First-principles data

Experimentally, CdP4 (P21/c) has a = 5.27, b = 5.19, c = 7.66 Å (X-ray diffraction, on the paper's own axes). rev-vdW-DF2 gives cadmium tetraphosphide in P21/c a lattice constant a of 5.278 angstrom, a lattice parameter b of 5.167 angstrom, a unit cell dimension c of 7.668 angstrom and a unit-cell angle β of 99.42 deg.